{"compound": "SnNbTe4", "space_group": "P3m1", "method": "LAK", "electronic DOS in a window of about ±0.2 eV centered on the Fermi energy [states/eV per atom]": 0.706}
{"compound": "LiAg2Cl2Br", "space_group": "P3m1", "method": "GW (G₀W₀@PBE)", "calculated electronic band gap [eV]": 3.31}
{"compound": "HfMoO5", "space_group": "Pm", "system": "+1.5% biaxial strain in the (001) plane", "method": "PET-OMat-S+D3(BJ) (machine-learned potential)", "strain energy per atom [meV per atom]": 4.888, "average in-plane normal stress (+ tensile, − compressive) [GPa]": 3.759}
{"compound": "Cu2Co", "space_group": "P-3m1", "system": "with the lattice vectors of PtCu2", "method": "PET-OMat-S (machine-learned potential)", "lowest zone-center optical phonon frequency (negative if imaginary) [cm⁻¹]": 92.79}
{"compound": "VWC2", "space_group": "R-3m", "system": "on the lattice of TaWC2", "method": "PBE", "electronic DOS in a window of about ±0.2 eV centered on the Fermi energy [states/eV per atom]": 0.615, "mean carrier speed at the Fermi energy [10⁵ m/s]": 4.953}
{"compound": "ordered Cd0.5Zn0.5Se", "space_group": "P3m1", "system": "under biaxial strain of +0.5% in the (0001) plane", "method": "PET-MAD-S 1.6 (machine-learned potential)", "lowest zone-center optical phonon frequency (negative if imaginary) [cm⁻¹]": 44.58}
{"compound": "SnAuNi2", "space_group": "Cmcm", "method": "PBEsol", "electronic DOS in a window of about ±0.2 eV centered on the Fermi energy [states/eV per atom]": 0.531}
{"compound": "SnSe", "system": "two-dimensional (2D) nanosheet, +1% equibiaxial in-plane strain", "method": "PBE", "harmonic average of the effective mass of holes over crystal directions [mₑ]": 0.176, "strain energy per atom [meV per atom]": 1.357, "average in-plane stress (tensile positive) [N/m]": 0.466}
{"compound": "ordered Sn0.5Ge0.5", "space_group": "P6_3mc", "method": "GFN1-xTB (tight binding)", "atomic volume [Å³/atom]": 28.3}
{"compound": "Pb2CrO5", "space_group": "C2/m", "expt.": "volume = 16.09 Å³/atom (diffraction)", "method": "PBEsol", "atomic volume [Å³/atom]": 16.0}
{"compound": "PbSn4S5", "space_group": "I4/mmm", "system": "+1.5% biaxial strain in the (001) plane", "method": "PET-OMAD-S (machine-learned potential)", "atomic volume [Å³/atom]": 24.7}
{"compound": "isoferroplatinum (FePt3)", "expt.": "ordered moment = 3.3 μB (for Fe, neutron diffraction)", "method": "PBE", "remark": "not the ground state", "electronic DOS in a window of about ±0.2 eV centered on the Fermi energy [states/eV per atom]": 1.075, "mean carrier speed at the Fermi energy [10⁵ m/s]": 3.189, "DOS spin polarization near E_F [%]": -34.51, "maximum site-projected spin moment [μ_B]": 3.224}